DFT results

compound & symmetry & system & theory & remark & enthalpy of formation [eV atom⁻¹] & expt. \\
\hline
monoclinic In$_6$SSe$_2$Te$_3$ & Cm, #8 & free-standing 2D crystal, 1-layer slab & DFT-r2SCAN & doubtful: it includes the strain energy of another functional's geometry & -0.54 & - \\
SiGeC14 & Imm2 & - & PW91 & doubtful: it includes the strain energy of another functional's geometry & 0.54 & - \\
rhombohedral MgO$_2$Zn & R3m, #160 & - & DFT-PBEsol & - & -2.09 & - \\
HfZrSe2Te2 & Pm & sheet, 1 layer & PBE+D3(BJ) & - & -0.97 & - \\
Ti8Mn4Be3Os & Pm-3m & - & PET-OMat-S (machine-learned potential) & - & -0.30 & - \\
tetragonal TlInTe2 & I4/mcm & - & PET-MAD-S 1.6 (machine-learned potential) & - & -0.51 & - \\
monoclinic Ge$_2$Pd$_3$PtSi$_2$ & Pm, #6 & - & PW91 & - & -0.46 & - \\
monoclinic Ag$_2$Bi$_2$Cs$_3$K & Pm, #6 & - & DFT-PBEsol & - & -0.38 & - \\
monoclinic Cd$_2$PdPtSc$_4$Zn$_4$ & Cm, #8 & - & PET-OMAD-S (machine-learned potential) & - & -0.52 & - \\
trigonal AsIRh & P3m1, #156 & - & DFT (LDA) & doubtful: it includes the strain energy of another functional's geometry & -0.33 & - \\
3R-MoSe$_2$ & R3m, #160 & free-standing 2D crystal, 1-layer slab & PET-MAD-S 1.6 (machine-learned potential) & doubtful: it includes the strain energy of another functional's geometry & -0.73 & - \\
Ti3Co3Si2Ge & P-6 & - & DFT-PBE & - & -0.73 & - \\
monoclinic HfPt$_2$Se$_5$Te & Cm, #8 & - & optB88-vdW & - & -0.64 & - \\
Cd2SiGeO6 & R-3 & - & DFT-PBEsol & - & -1.73 & - \\
TiSnSe4 & P2/m & - & PBE+D3(BJ) & - & -0.68 & - \\
beta-N$_4$Si$_3$ & - & - & PET-OMat-S+D3(BJ) (machine-learned potential) & - & -1.28 & formation enthalpy -828 kJ/mol (powder, 298.15 K, fluorine combustion calorimetry) \\